Computed values

Within r2SCAN+U, K2NiF4-type K2FeF4 is found to have a largest atomic magnetic moment of 3.44 μB, a magnetization of 0.00 T and a lowest energy among non-FM spin configurations, referenced to FM of -29 meV per magnetic atom. Within r²SCAN, LaCo3Ni2 (space group P6/mmm) (remark: the magnetic order is undecided) is found to have a total magnetic moment per atom of 0.85 μB/atom. Within r2SCAN+U, MnCl2 (space group Pnnm) is found to have a largest atomic magnetic moment of 4.49 μB, a magnetization of 0.00 T and a lowest energy among non-FM spin configurations, referenced to FM of -29 meV per magnetic atom. Sr2SbTe (space group C2/m) was studied in HSE06, where its calculated band gap equals 0.35 eV. Within r²SCAN, GeH2S3 (space group Cc) is found to have a V/N of 20.4 Å³ per atom. Within r2SCANh, Mg2ZnBeSe4 (space group I-4) is found to have a calculated minimum direct energy gap of 3.70 eV, a density ρ of 3.98 g/cm3 and a formation energy ΔE_cp relative to the most competing phases of 32 meV atom⁻¹. TaSiI4Cl4 (space group Pm) was studied in r2SCAN+rVV10, where its calculated band gap equals 1.59 eV. YFe4Ge2 (space group Pnnm) was studied in r²SCAN, where its V/N equals 15.1 Å³ per atom. Within r²SCAN, Fe3IrO6 (space group Pc) is found to have a largest atomic magnetic moment of 3.71 μB, a magnetization of 0.00 T and a lowest energy among non-FM spin configurations, referenced to FM of -256 meV per magnetic atom. Within r2SCAN+rVV10, Rb2AsTe3 (space group C2/m) is found to have a total magnetic moment per atom of 0.00 μB/atom. Experiment gives Ca3UO6 (P21) a volume of 14.16 Å³/atom (diffraction). Within r2SCAN+U, Ca3UO6 (space group P2_1/c) is found to have a V/N of 14.1 Å³ per atom. Sr2MgH6 (space group P-3m1) was studied in r²SCAN, where its density ρ equals 3.15 g/cm3, its formation energy ΔE_cp relative to the most competing phases equals 5 meV atom⁻¹ and its cohesive energy E_c equals 2.69 eV per atom.